r2SCAN with spin–orbit coupling predicts that electrons in Ba2LuTaO6 (space group Fm-3m) has a S (600 K, doping 1e+18 cm⁻³) of -662 uV/K, a S (600 K, doping 1e+19 cm⁻³) of -464 uV/K, a S (600 K, doping 1e+20 cm⁻³) of -275 uV/K and a S (600 K, doping 1e+21 cm⁻³) of -122 uV/K.

r2SCAN with spin–orbit coupling predicts that Ag2PbGeS4 (space group Ama2, no. 40) (remark: The undoped crystal's own electrons and holes change the coefficient by 10 μV/K or more up to 10¹⁸ per cm³ at 900 K, and the second set's often at heavier doping and lower temperature too. Those values hang on the gap, and on giving electrons and holes the same relaxation time. r2SCAN usually makes a gap too narrow. HSE06 gives these bands a gap of 1.84 eV) has an intrinsic carrier concentration at 600 K of 5.4e+14 cm⁻³ and an intrinsic carrier concentration at 900 K of 7.6e+16 cm⁻³.

DFT-r2SCAN gives BaSr(CO3)2 (space group C2/c, no. 15) a phonon free energy F_ph(50 K) of 95 meV/atom, a phonon free energy F_ph(100 K) of 93 meV/atom, a phonon free energy F_ph(200 K) of 81 meV/atom, a phonon free energy F_ph(298 K) of 62 meV/atom, a phonon free energy F_ph(600 K) of -28 meV/atom and a phonon free energy F_ph(1000 K) of -196 meV/atom.

DFT-r2SCAN gives Ta2Si (space group I4/mcm, no. 140) a tantalum phonon band centre of 137 cm-1 and a silicon phonon band centre of 387 cm-1.

r2SCAN+rVV10 and r2SCAN predicts that Ca2MgSbAs (space group Cmc21, no. 36) has a vibrational frequency with the highest IR intensity of 185 cm-1, a maximum IR mode intensity of 381 km/mol, a sum of IR intensities of 1659 km/mol and a maximum polar LO phonon wavenumber of 303 cm-1.

DFT-r2SCAN predicts that SrCuO2 (space group Cmcm) (at 600 K) has a median group velocity v_g of the heat carriers in the direction of maximum thermal conductivity of 2.7 km/s and a median relaxation time τ of the heat carriers in the direction of maximum thermal conductivity of 3.4 ps.

r2SCAN with spin–orbit coupling predicts that conduction-band electrons in AlPS4 (space group P-42c, no. 112) has a S (600 K, doping 1e+18 cm⁻³) of -621 uV/K, a S (600 K, doping 1e+19 cm⁻³) of -423 uV/K, a S (600 K, doping 1e+20 cm⁻³) of -232 uV/K and a S (600 K, doping 1e+21 cm⁻³) of -80 uV/K.

Experiment gives Na3Ca2TaO6 (Fddd) a volume of 12.81 Å³/atom (298 K, diffraction). DFT-r2SCAN gives Na3Ca2TaO6 (space group Fddd) a V/N of 12.7 Å^3/atom.

DFT-r2SCAN predicts that Sr4Cu2O7 (space group P21/c, no. 14) (evaluated at temperature T = 300 K) has a frequency at 50% cumulative lattice thermal conductivity for 100 nm grains of 69 cm-1 and a frequency at 90% cumulative lattice thermal conductivity for 100 nm grains of 181 cm-1.

r2SCAN+rVV10 gives Sr4TeS3 (space group R-3m, no. 166) (remark: without LO-TO splitting) a highest phonon wavenumber at q = 0 (without LO–TO splitting) of 264 cm-1.

DFT-r2SCAN gives Na3MoO3F3 (space group R3, no. 146) an ε_∞ of 2.44, an ε_ionic of 3.56, an index of refraction of 1.56, a birefringence Δn of 0.091, a sub-bandgap reflectance of 0.048 and an electronic part of the polarisability (α_el) of 10.2 Å³ per formula unit.

DFT-r2SCAN gives Na2ZnSiO4 (space group Pc) (at 600 K) a frequency at 50% cumulative lattice thermal conductivity of 54 cm-1 and a frequency at 90% cumulative lattice thermal conductivity of 137 cm-1.

When Mg2C3 (C2/m) is measured, the bulk modulus is 103 GPa (powder, X-ray diffraction in a diamond anvil cell). DFT-r2SCAN predicts that Mg2C3 (space group C2/m) has a frequency-pressure slope of the highest phonon mode of 6.8 cm-1/GPa, a Grüneisen constant of the highest-frequency vibration of 0.44, a lowest mode Grüneisen parameter γ_i, excluding modes below 50 cm-1 of 0.17 and an elastic bulk modulus of 113 GPa.

DFT-r2SCAN gives AlNbO4 (space group P2/c, no. 13) a nearest-neighbour bond length d(Al–O) of 1.88 Å and a nearest-neighbour bond length d(Nb–O) of 1.90 Å.

r2SCAN+U predicts that Ni15O28 (space group P-1, no. 2) has a net magnetization of 0.02 Bohr magnetons per atom.

HSE06 with spin–orbit coupling gives conduction-band electrons in CdZnSeS (space group P3m1, no. 156) a S (300 K, doping 1e+18 cm⁻³) of -255 uV/K, a S (300 K, doping 1e+19 cm⁻³) of -95 uV/K and a S (300 K, doping 1e+20 cm⁻³) of -25 uV/K.

DFT-HSE06 gives VP2S6 (space group P1) an ε_∞ of 7.84, an index of refraction of 2.80, a birefringence Δn of 0.713, a sub-bandgap reflectance of 0.224 and an electronic part of the polarisability (α_el) of 31.7 Å³ per formula unit.

r2SCAN+U gives Sr2Ti6O13 (space group C2/m, no. 12) a phonon free energy F_ph(50 K) of 66 meV/atom, a phonon free energy F_ph(100 K) of 64 meV/atom, a phonon free energy F_ph(200 K) of 55 meV/atom, a phonon free energy F_ph(298 K) of 39 meV/atom, a phonon free energy F_ph(600 K) of -48 meV/atom and a phonon free energy F_ph(1000 K) of -218 meV/atom.

DFT-r2SCAN gives BaB12H12 (space group P31c, no. 159) (remark: without LO-TO splitting) a highest phonon wavenumber at q = 0 (without LO–TO splitting) of 2594 cm-1.

HSE06 with spin–orbit coupling gives holes in the valence band of InSbS4 (space group P2/m, no. 10) a peak τ-scaled power factor σS²/τ at 300 K of 8.2 ×10¹⁰ W/(m K² s), a peak τ-scaled power factor σS²/τ at 600 K of 21 ×10¹⁰ W/(m K² s) and a peak τ-scaled power factor σS²/τ at 900 K of 41 ×10¹⁰ W/(m K² s).

DFT-r2SCAN predicts that Nb2MoO8 (space group P1, no. 1) (remark: signs depend on the cell's orientation) has an optical-phonon contribution to the Pockels tensor element r11 of 4.51 pm/V, an optical-phonon contribution to the Pockels tensor element r53 of 4.88 pm/V, an optical-phonon contribution to the Pockels tensor element r43 of 3.46 pm/V, an optical-phonon contribution to the Pockels tensor element r22 of 2.66 pm/V, an optical-phonon contribution to the Pockels tensor element r32 of 0.70 pm/V and an optical-phonon contribution to the Pockels tensor element r31 of 0.64 pm/V.

DFT-r2SCAN predicts that Ba2Pd(PO4)2 (space group C2/m, no. 12) has a root mean square displacement (RMSD) of Ba along the crystallographic a axis at 298 K of 0.088 Å, an RMS atomic displacement (Ba, b axis, 298 K) of 0.096 Å, a u_rms,∥c(Ba, 298 K) of 0.092 Å, a root mean square displacement (RMSD) of Pd along the crystallographic a axis at 298 K of 0.083 Å, an RMS atomic displacement (Pd, b axis, 298 K) of 0.068 Å and a u_rms,∥c(Pd, 298 K) of 0.092 Å.

r2SCAN with spin–orbit coupling predicts that holes in BaAgInF6 (space group P312) (remark: The holes are so heavy that they may hop rather than move in bands, which the calculation assumes) has a peak τ-scaled power factor σS²/τ at 300 K of 1.6 ×10¹⁰ W/(m K² s), a peak τ-scaled power factor σS²/τ at 600 K of 1.1 ×10¹⁰ W/(m K² s) and a peak τ-scaled power factor σS²/τ at 900 K of 0.80 ×10¹⁰ W/(m K² s).

r2SCAN with spin–orbit coupling gives holes in MgGa2Te4 (space group I-4) a S (900 K, doping 1e+18 cm⁻³) of 665 uV/K, a S (900 K, doping 1e+19 cm⁻³) of 468 uV/K, a S (900 K, doping 1e+20 cm⁻³) of 274 uV/K and a S (900 K, doping 1e+21 cm⁻³) of 110 uV/K.

Measurements on Sr2LaSbO6 (cubic) find a static permittivity of 13.6 (at 1 MHz). DFT-r2SCAN predicts that Sr2LaSbO6 (space group R-3, no. 148) has a static ε_r of 19.6.

r2SCAN+rVV10 gives Cs2ZrSe3 (space group Cmcm) (at 300 K) a phononic part of the thermal conductivity of 0.57 W/mK, a lattice contribution to thermal conductivity in the isotopically pure limit of 0.58 W/mK, a polycrystalline lattice thermal conductivity (100 nm grain size) of 0.53 W/mK, a thermal diffusivity α (lattice only) of 0.52 mm²/s, a volumetric heat capacity at constant volume of 1.09 MJ/(m³ K) and a heat-capacity-weighted anharmonic linewidth (% of frequency) of 7.2.

HSE06 with spin–orbit coupling predicts that holes in the valence band of SrSn(PO4)2 (space group C2/c, no. 15) has a S (900 K, doping 1e+18 cm⁻³) of 773 uV/K, a S (900 K, doping 1e+19 cm⁻³) of 574 uV/K, a S (900 K, doping 1e+20 cm⁻³) of 377 uV/K and a S (900 K, doping 1e+21 cm⁻³) of 188 uV/K.

DFT-r2SCAN gives EuZrS3 (space group Pnma, no. 62) (evaluated at temperature T = 300 K) a κ_L,a of 2.4 W/mK, a LTC along the b-axis of 2.0 W/mK and a phonon thermal conductivity parallel to c of 2.0 W/mK.

r2SCAN+rVV10 predicts that Hf2TeS6 (space group C2/m, no. 12) (evaluated at temperature T = 300 K) has a median group velocity v_g of the heat carriers in the direction of maximum thermal conductivity of 2.7 km/s and a median relaxation time τ of the heat carriers in the direction of maximum thermal conductivity of 24 ps.

DFT-r2SCAN gives AuAsO4 (space group I-4, no. 82) (remark: without LO-TO splitting) a highest phonon wavenumber at q = 0 (without LO–TO splitting) of 822 cm-1.

DFT-r2SCAN gives YPt2Sn (space group P63/mmc, no. 194) a ħω_p,a of 5.5 eV and an ω_p (E ∥ c) of 3.2 eV.

r2SCAN+U and HSE06 predicts that Ni3Ti3Te2O16 (space group Cm, no. 8) (remark: signs depend on the cell's orientation) has a piezoelectric constant e31 of 0.54 C/m2, a piezoelectric constant e32 of 0.20 C/m2, a piezoelectric constant e33 of 0.32 C/m2 and a piezoelectric constant e35 of 0.28 C/m2.